ZnBeO2 in I-42d by r2SCAN+rVV10 -> average volume per atom 8.9 Å³ per atom
Ca4Al2Si2O11 in C2 by r²SCAN -> average volume per atom 10.8 Å³ per atom
In15ReSe16S8 in P1 by r2SCANh -> average volume per atom 33.8 Å³ per atom
Ba4Mo3O10 in I4/mmm by HSE -> average volume per atom 14.3 Å³ per atom
Hf5Rh3 in P4/mmm by r²SCAN -> average volume per atom 18.3 Å³ per atom
Ba2InAlO5 in P63/mmc by r²SCAN -> average volume per atom 16.3 Å³ per atom [observed: volume 15.78 Å³/atom (diffraction)]
BaTi2O5 in Cmce by r²SCAN -> average volume per atom 13.2 Å³ per atom [observed: BaTi2O5 (C2): volume 12.70 Å³/atom (293 K, diffraction)]
SrPd3Zn2 in P6/mmm by r²SCAN -> average volume per atom 18.2 Å³ per atom
copper in Fm-3m, NM calculation by r²SCAN -> average volume per atom 11.4 Å³ per atom [observed: Cu (Fm-3m): volume 11.50 Å³/atom (diffraction)]
YZr4Ru5 in P4/mmm by r²SCAN -> average volume per atom 17.8 Å³ per atom
NaPO2NH in R-3 by r²SCAN -> average volume per atom 11.2 Å³ per atom
hexagonal close-packed zirconium by GGA-PBEsol -> average volume per atom 22.5 Å³ per atom [observed: volume 23.28 Å³/atom (diffraction)]
indium monoselenide in P-3m1 by r2SCAN+rVV10 -> average volume per atom 29.5 Å³ per atom
Cu8Si in I4/mmm by r²SCAN -> average volume per atom 11.5 Å³ per atom
9R-barium manganite by r2SCAN+U -> average volume per atom 13.0 Å³ per atom [observed: volume 12.93 Å³/atom (diffraction)]
Ge2AsTe6 in C2/c by r²SCAN -> average volume per atom 29.4 Å³ per atom